DFT results

Crystal  Symmetry  System  Theory  Remark  Result  experimental value
orthorhombic Pb₃SeTe₂  Immm, #71  at the lattice parameters of Ba₃SeTe₂  DD-PBE0+SOC  -  computed bandgap 0.33 eV  -
tetragonal In₃Zn₂Sn  P4/mmm, #123  -  DFT-PBEsol  without LO-TO splitting  maximum zone-center phonon frequency (no LO-TO splitting) 123 cm^-1  -
tetragonal Ba₂SbZnN  P4/mmm, #123  -  BEEF-vdW  -  volume 29.6 Å³/atom  -
trigonal Al₂BP₃  P3m1, #156  under uniaxial strain of +3% in the [0001] direction, other dimensions fixed  PET-OMat-S (machine-learned potential)  -  elastic strain energy 10.57 meV/atom; uniaxial stress (+ tensile, − compressive) 6.255 GPa  -
InGa2P2As  I-4m2  at 2 GPa  PET-MAD-S 1.6 (machine-learned potential)  -  volume 22.3 Å³/atom  -
orthorhombic Al₂In₂N₂PAs  Pmm2, #25  under biaxial strain of -1% in the (100) plane  hybrid DFT (HSE06)  -  min. optical phonon freq. at Γ (imag. as negative) 90.03 cm^-1  -
Sn4PbSe5  I4/m  -  DFT-PBEsol  -  computed bandgap 0.00 eV  -
rhombohedral Sc₅N₄  R-3m, #166  -  r2SCAN+D3(BJ)-ATM  -  formation energy from the elements -2.02 eV/atom  -
orthorhombic HfZrB₂  Amm2, #38  -  DFT (LDA)  -  formation energy from the elements -0.75 eV/atom  -
rhombohedral V₃Mo₂  R-3m, #166  -  DFT-PBEsol  -  density of states N(E) averaged over approximately E_F ± 0.2 eV 0.858 states/eV per atom; Voigt–Reuss–Hill shear modulus 76.08 GPa; Young's modulus (Voigt–Reuss–Hill average) 205.6 GPa; single-crystal elastic constant C11 330.4 GPa; single-crystal elastic constant C12 175.9 GPa; single-crystal elastic constant C13 193.4 GPa  -
cubic NaYOsH₆  F-43m, #216  pressure: 12 GPa  DFT-PBEsol  without LO-TO splitting  maximum zone-center phonon frequency (no LO-TO splitting) 2004 cm^-1  -
monoclinic C₂HgN₂S₂  C2/m, #12  pressure: 0.5 GPa  rVV10  -  volume 19.1 Å³/atom  C2HgN2S2 (C2/m) at ambient pressure: volume 20.12 Å³/atom (diffraction)
monoclinic MgSnF₆  C2/m, #12  -  WC  -  electron band mass 0.66 m_0  -
CsK3Cl4  Cmmm  +3% biaxial strain in the (010) plane  DFT-PBEsol  -  min. optical phonon freq. at Γ (imag. as negative) 44.21 cm^-1  -
AlSb  -  sheared by +1.5% between the [110] and [001] axes  DFT (LDA)  -  elastic strain energy 0.763 meV/atom; shearing stress 0.572 GPa  -
orthorhombic NbMo₂Ir  Ama2, #40  -  DFT-PBEsol  without LO-TO splitting  maximum zone-center phonon frequency (no LO-TO splitting) 311 cm^-1  -